- CaGe2PtRh (space group I-4m2): r²SCAN field gradient Vzz (Ge) 2.83 ×10²¹ V/m², field gradient's asymmetry (Ge) 0.97, quadrupole coupling size (Ge) 13.4 MHz, highest NQR line (Ge) 2.06 MHz
- Ni8In2P (space group P4/mmm): r²SCAN mean Bader basin volume (Ni) 11.8 Å³, mean Bader basin volume (In) 14.2 Å³, mean Bader basin volume (P) 12.7 Å³
- Bi3Ni2 (space group R-3c): r²SCAN absorption of a small sphere in water (400 to 700 nm) 12 μm²/μm³, absorption of a small sphere in water (700 to 1350 nm) 3.5 μm²/μm³
- CaCs2I6Pu (space group Fm-3m): r2SCAN+rVV10 mean electron mass 0.54 m_e
- Cu4O(AsO4)2 (space group P-1): r2SCAN+U mean Bader charge (Cu) 1.28 e, mean Bader charge (As) 2.82 e, mean Bader charge (O) -1.20 e
- LaNiGa6 (space group P4/mmm): r²SCAN volume 18.0 Å³/atom
- Ga3GeRhY (space group I4mm): r²SCAN permittivity at 633 nm (ε1) 2.2, permittivity at 633 nm (ε2) 22
- Ag2MgP2S6 (space group C2/c): r2SCAN+rVV10 mean electron mass 0.38 m_e
- CuK2N6O12Pb (space group Fmmm): r2SCAN shifted to the HSE06 gap refractive index at long wavelengths 1.81, electronic permittivity 3.27, refractive index at 589 nm 1.92, birefringence at long wavelengths 0.119, birefringence at 589 nm 0.226, onset of direct absorption at 1 per μm 2.31 eV; vs observed: CuK2N6O12Pb (Fm-3): refractive index 1.8 (at 589 nm)
- In3Ti2Zn3 (space group Pmmm): r²SCAN volume 17.5 Å³/atom
- K6NaORb (space group P1): r²SCAN field gradient's asymmetry (O) 0.66, quadrupole coupling size (O) 0.051 MHz, highest NQR line (O) 0.014 MHz
- EuIn6Sc (space group P4/mmm): r²SCAN net moment 0.00 μB/atom
- F6PbU (space group Fm-3m): r2SCAN+U net moment 0.25 μB/atom
- TaF5 (space group C2/m): r2SCAN+rVV10 energy of formation -3.49 eV/atom; vs observed: formation enthalpy -1903 kJ/mol (at 298 K)
- C32H26N2O12 (space group P-1): r2SCAN+rVV10 volume 9.0 Å³/atom
- InLiO7P2 (space group P21): r²SCAN mean Bader basin volume (Li) 3.5 Å³, mean Bader basin volume (In) 11.3 Å³, mean Bader basin volume (P) 2.8 Å³, mean Bader basin volume (O) 16.6 Å³